orthorhombic KAu$_4$Sn$_6$ (#70) / r²SCAN / volume per atom: 25 Å3/atom [experiment: volume 23.98 Å³/atom (293 K, diffraction)]